Computed values

Formula & Symmetry & System & Functional & Remark & Calculated band gap [eV] & measured \\
\hline
monoclinic PtHfS$_2$Se$_2$ & #6 & - & HSE06@PBE & - & 0.86 & - \\
trigonal ScGe$_2$SbTe$_5$ & #156 & +1% biaxial strain in the (0001) plane & HSEsol & - & 0.63 & - \\
Pb4GeSeTe4 & R3m & - & DFT-PBE & - & 0.50 & - \\
manganese(II) bromide (MnBr$_2$) & - & ultrathin sheet & hybrid DFT (HSE06) & - & 4.23 & - \\
SnS & P63/mmc & - & rVV10 & - & 0.00 & SnS (alpha-SnS, orthorhombic Pnma): band gap 1.05 eV \\
trigonal Mo$_2$W$_2$S$_3$Se$_5$ & #156 & at 2 GPa & GFN1-xTB (tight binding) & - & 0.93 & - \\
trigonal ordered Ge$_{0.25}$Si$_{0.75}$O$_2$ & #143 & - & PBE+D3 & - & 5.17 & - \\
hexagonal Ru$_3$Mn$_3$AsP$_2$ & #189 & - & DFT-PBE & - & 0.00 & - \\
orthorhombic Zn$_3$K$_2$P$_2$Br$_2$ & #46 & +3% shear strain between [001] and [100] & DFT-PBE & - & 2.16 & - \\
cubic perovskite calcium stannate & - & - & vdW-DF & - & 0.62 & CaSnO3 (perovskite, Pnma): optical gap 4.44 eV \\
trigonal SnSc$_2$CdO$_6$ & #164 & - & hybrid DFT (HSE06) & - & 1.47 & - \\
trigonal ordered In$_{0.5}$Sc$_{0.5}$N & #156 & on the lattice of InGaN2 & PBE0 & - & 3.55 & - \\
trigonal AlBP$_2$ & #156 & +2% biaxial strain in the (0001) plane, other dimensions held & DFT-PBE & - & 0.74 & - \\
trigonal Ge$_2$Y$_2$Te$_5$ & #164 & - & DFT-PBE & - & 0.91 & - \\
orthorhombic NbBiSr$_2$O$_6$ & #25 & - & HSE06@PBE & - & 2.79 & - \\
hexagonal Zr$_2$SrBaS$_6$ & #187 & - & vdW-DF & - & 0.00 & - \\
hexagonal HfSiC$_2$ & #186 & - & HSE06@PBE & - & 1.61 & - \\
zinc-blende cadmium telluride & #216 & - & PBE+D3 & - & 0.74 & band gap 1.44 eV (cubic, direct) \\
orthorhombic CoBa$_2$Se$_2$O$_6$Cl$_2$ & #58 & -0.5% uniaxial strain along [010] & DFT-PBEsol & doubtful & 0.39 & - \\
trigonal ordered SnS$_{0.5}$Se$_{1.5}$ & #164 & -1% biaxial strain in the (0001) plane & HSE06@PBE & doubtful: the k-points may have missed a band edge, or a crossing of bands & 1.24 & - \\
trigonal AlGaBN$_3$ & #156 & at 2.5 GPa & hybrid DFT (HSE06) & - & 4.12 & - \\
rhombohedral BiBa$_3$NaO$_6$ & #167 & - & DFT-PBE & - & 2.10 & - \\
trigonal ordered InSe$_{0.625}$S$_{0.375}$ & #156 & +2.25% shear strain between [1-100] and [11-20] & HSE06@PBE & - & 1.08 & - \\
orthorhombic GaCu$_3$Ni$_3$Ta & #47 & at 8 GPa & AM05 & - & 0.00 & - \\
rhombohedral Zn$_2$Cd$_2$S$_3$Se & #160 & +1.5% uniaxial strain along [0001] & r2SCANh & - & 1.42 & - \\
GeBiSbTe4 & - & isolated sheet & hybrid DFT (HSE06) & - & 0.64 & - \\
trigonal LiSi$_2$ & #164 & - & DFT-PBEsol & - & 0.00 & - \\
wurtzite gallium nitride & - & +3.6% shear strain between [0001] and [11-20] & WC & - & 1.55 & unstrained GaN (wurtzite, P63mc): band gap 3.4 eV (optical) \\
TaVS5 & Pmm2 & +2.25% shear strain between [100] and [010] & DFT (LDA) & - & 0.00 & - \\
trigonal ScLa$_3$O$_6$ & #156 & - & HSEsol & - & 4.97 & - \\
trigonal SnZrS$_3$Te & #156 & -0.5% biaxial strain in the (0001) plane & PBE+D3(BJ) & - & 0.00 & - \\
Sr2ZrSnO6 & Amm2 & - & DFT-PBEsol & - & 2.67 & - \\